rMS-RPBEl run on Mg2AsPO7 [Cm], neutral O vacancy (site 2 of 5), 55-atom cell finished: computed width of the largest electronic gap close to E_F = 4.508 eV, computed HOMO-LUMO gap = 4.508 eV
DD-r²SCANH run on H₆NC₂OCl [P2₁/m] finished: computed width of the largest electronic gap close to E_F = 8.129 eV, computed HOMO-LUMO gap = 8.129 eV
HSE06 run on SnS₂ [R3̄m], Te dopant on a Sn site (TeSn) (site 2 of 2), 1-in-12 replacement finished: computed width of the largest electronic gap close to E_F = 1.216 eV, computed HOMO-LUMO gap = 1.216 eV [measured: undoped SnS2 (P-3m1): band gap = 2.28 eV (single crystal, 300 K, indirect, XPS and IPES)]
HSEsol run on gahnite (ZnAl₂O₄) finished: computed width of the largest electronic gap close to E_F = 5.880 eV, computed HOMO-LUMO gap = 5.880 eV
HSE12s run on CaTiO₃ [R3̄], neutral O interstitial (Oᵢ), 40-atom supercell finished: computed width of the largest electronic gap close to E_F = 5.460 eV, computed HOMO-LUMO gap = 5.460 eV [measured: undoped CaTiO3 (perovskite, Pnma): band gap = 3.56 eV]
DD-r²SCANH run on Bi4Ta2O11 [P-1] finished: computed width of the largest electronic gap close to E_F = 4.624 eV, computed HOMO-LUMO gap = 4.624 eV
HSE06+D3(BJ) run on In₃Ga₃S₂Se₄ [P3m1], Sb dopant on a Se site (SbSe) (site 1 of 4), 1-in-12 replacement finished: computed width of the largest electronic gap close to E_F = 0.678 eV, computed HOMO-LUMO gap = 0.000 eV
HSE06 run on Al₈PAs₇ [R3], neutral As-on-Al antisite defect (AsAl) (site 4 of 4), 64-atom supercell finished: computed width of the largest electronic gap close to E_F = 1.085 eV, computed HOMO-LUMO gap = 1.085 eV
optB88-vdW run on Pb₃SnS₂Se₂ [P1̄] finished: computed width of the largest electronic gap close to E_F = 0.261 eV, computed HOMO-LUMO gap = 0.261 eV
N12 run on Li₈PtO₆ [R3̄], Mn dopant on a Li site (MnLi) (12-fold site), x_Mn = 12.5% finished: computed width of the largest electronic gap close to E_F = 1.008 eV, computed HOMO-LUMO gap = 1.008 eV
PBEsol+D3 run on Ga₂TeS [Cm], Hg dopant on a Ga site (HgGa) (site 1 of 6), 1-in-18 replacement finished: computed width of the largest electronic gap close to E_F = 0.866 eV, computed HOMO-LUMO gap = 0.000 eV
r²SCAN+rVV10 run on Mg₂Cd₂S₃Te [P3m1], Se dopant on a Te site (SeTe), 1-in-4 replacement finished: computed width of the largest electronic gap close to E_F = 0.848 eV, computed HOMO-LUMO gap = 0.848 eV
HSE06 run on RbK₂Cu₃As₂ [R3̄m], neutral As monovacancy (VAs), 32-atom supercell finished: computed width of the largest electronic gap close to E_F = 1.189 eV, computed HOMO-LUMO gap = 0.165 eV, net magnetic moment of the simulation cell (spin only) = 1 Bohr magnetons, largest on-site spin moment = 0.037 Bohr magnetons
B3LYP run on Ti₃Si₅C₈ [Pm], B dopant on a Si site (BSi) (site 4 of 5), 1-in-10 replacement finished: computed width of the largest electronic gap close to E_F = 1.667 eV, computed HOMO-LUMO gap = 1.667 eV, net magnetic moment of the simulation cell (spin only) = 1 Bohr magnetons, largest on-site spin moment = 0.449 Bohr magnetons
DD-RSH-CAM run on Ca4PAsBr2 [P2/m], Cl substituting for Br (site 2 of 2), 1 in 8 finished: computed width of the largest electronic gap close to E_F = 2.600 eV, computed HOMO-LUMO gap = 2.600 eV
r2SCAN run on LaAuS₂ [R3̄m], Cd dopant on an Au site (CdAu), 1-in-7 replacement finished: computed width of the largest electronic gap close to E_F = 1.518 eV, computed HOMO-LUMO gap = 0.289 eV
LDA run on PbCd5S6 [Pm], neutral Cd vacancy (site 3 of 5), 24-atom cell finished: computed width of the largest electronic gap close to E_F = 0.689 eV, computed HOMO-LUMO gap = 0.000 eV
HSE06 run on In2Ga3N5 [Imm2] finished: computed width of the largest electronic gap close to E_F = 1.645 eV, computed HOMO-LUMO gap = 1.645 eV [measured: In2Ga3N5 (alloy, P63mc): band gap = 2.05 eV (film, optical transmission)]
HSE12 run on Ba₂Se₃ [Cmc2₁], neutral Se interstitial (Seᵢ), 30-atom supercell finished: computed width of the largest electronic gap close to E_F = 2.359 eV, computed HOMO-LUMO gap = 2.359 eV
HSE06 run on NaRhSe₂ [R3m], Cl dopant on a Se site (ClSe) (site 1 of 2), x_Cl = 7.14% finished: computed width of the largest electronic gap close to E_F = 1.410 eV, computed HOMO-LUMO gap = 0.000 eV
HSE06 run on LaZnSbS [R3̄m], Sc dopant on a La site (ScLa), 1-in-8 replacement finished: computed width of the largest electronic gap close to E_F = 0.438 eV, computed HOMO-LUMO gap = 0.438 eV
optB88-vdW run on orthorhombic perovskite ScAlO₃ finished: computed width of the largest electronic gap close to E_F = 4.692 eV, computed HOMO-LUMO gap = 4.692 eV
optPBE-vdW run on BaMnO₃ [R3m] finished: computed width of the largest electronic gap close to E_F = 1.379 eV, computed HOMO-LUMO gap = 1.379 eV
AK13 run on KNaCdSnS₄ [I4̄] finished: computed width of the largest electronic gap close to E_F = 3.414 eV, computed HOMO-LUMO gap = 3.414 eV
r2SCAN run on BaGa2O4 [Ama2], neutral Ba vacancy, 42-atom cell finished: computed width of the largest electronic gap close to E_F = 3.421 eV, computed HOMO-LUMO gap = 0.300 eV
DD-PBE0 run on LiBa2GaS4 [P21/m] finished: computed width of the largest electronic gap close to E_F = 3.599 eV, computed HOMO-LUMO gap = 3.599 eV [measured: band gap = 3.54 eV (diffuse reflectance)]
MN12-SX run on FrCrSe₂ [R3m], As dopant on a Se site (AsSe) (site 1 of 2), 1-in-14 replacement (remark: doubtful) finished: computed width of the largest electronic gap close to E_F = 0.694 eV, computed HOMO-LUMO gap = 0.694 eV, net magnetic moment of the simulation cell (spin only) = 20 Bohr magnetons, largest on-site spin moment = 3.457 Bohr magnetons
HSE06 run on Al₃N₂P [Cm], neutral P monovacancy (VP) (site 2 of 2), 36-atom supercell finished: computed width of the largest electronic gap close to E_F = 0.863 eV, computed HOMO-LUMO gap = 0.863 eV, net magnetic moment of the simulation cell (spin only) = 1 Bohr magnetons, largest on-site spin moment = 0.084 Bohr magnetons
LDA run on Zn₃Mo₂O₉ [P2₁/m], Bi dopant on a Mo site (BiMo) (site 2 of 2), 1-in-4 replacement finished: computed width of the largest electronic gap close to E_F = 1.357 eV, computed HOMO-LUMO gap = 0.000 eV
TASK run on InAl₆P₄As₃ [R3m] finished: computed width of the largest electronic gap close to E_F = 2.108 eV, computed HOMO-LUMO gap = 2.108 eV
vdW-DF2 run on AgCu₂PS₄ [Pmn2₁], Co dopant on an Ag site (CoAg), 1-in-4 replacement finished: computed width of the largest electronic gap close to E_F = 0.420 eV, computed HOMO-LUMO gap = 0.420 eV
HSE06 run on GaBNP, neutral N monovacancy (VN) in a sheet, 32-atom supercell finished: computed width of the largest electronic gap close to E_F = 1.478 eV, computed HOMO-LUMO gap = 0.831 eV, net magnetic moment of the simulation cell (spin only) = 1 Bohr magnetons, largest on-site spin moment = 0.336 Bohr magnetons